First-principles data

Task: estimate the LAK result for MgTaCu2 (P4/mmm).
Answer: computed VBM–CBM gap 0.00 eV

Task: estimate the MACE-MPA-0 (machine-learned potential) result for rhombohedral Zn₃MgS₂Se₂ (R3m, No. 160).
Answer: min. optical phonon freq. at Γ (imag. as negative) 43.06 cm⁻¹

Task: estimate the PBEsol+SOC result for trigonal K₃ClBr₂ (P3̄m1, No. 164).
Answer: average volume per atom 33.5 A^3/atom

Task: estimate the DFT (PBEsol) result for monoclinic Ti₂Nb₂CN₃ (P2/m, No. 10).
Answer: average volume per atom 10.0 A^3/atom

Task: estimate the HSE06+D3(BJ) result for trigonal VReS₃Se (P3m1, No. 156).
Answer: average volume per atom 15.9 A^3/atom

Q: What does r2SCAN+rVV10 give for rhombohedral InSbGeS₄ (R3m, No. 160)?
A: The electron effective mass is 0.44 m_e.

Task: estimate the evGW@r2SCAN result for monoclinic GaIn₃P₃As (Cm, No. 8) ((001) in-plane biaxial strain of -2.4%).
Answer: computed Eg (direct) 1.259 eV

Task: estimate the MACE-MPA-0 (machine-learned potential) result for monoclinic Te₂SeSO₈ (Cm, No. 8).
Answer: average volume per atom 16.4 A^3/atom

Q: What does DFT (PBEsol) give for tetragonal Cu₂TaTiGe₄ (P4mm, No. 99)?
A: The electronic density of states near the Fermi level (within about 0.2 eV) is 0.202 states/eV per atom, the isotropic shear modulus μ (Hill approximation) is 90.54 GPa, the Young's modulus E in the Hill approximation is 225.6 GPa, the C11 is 248.2 GPa, the C12 is 109.3 GPa and the C13 is 99.10 GPa.

Q: What does r2SCAN meta-GGA give for Ti₂CSi MAX phase?
A: The ΔEf is -0.90 eV per atom.

Task: estimate the HSE06 hybrid DFT result for cubic TaKO₃.
Answer: computed VBM–CBM gap 3.52 eV
Measurements on it find a band gap of 3.6 eV (n-type).

Q: What does PET-OMat-S (machine-learned potential) give for scheelite-type VYO₄ (I4₁/a, No. 88) (under uniaxial strain of -1% in the [001] direction)?
A: The average volume per atom is 12.1 A^3/atom.
As measured, unstrained VYO4 (I41/amd) has a volume of 13.28 Å³/atom (diffraction).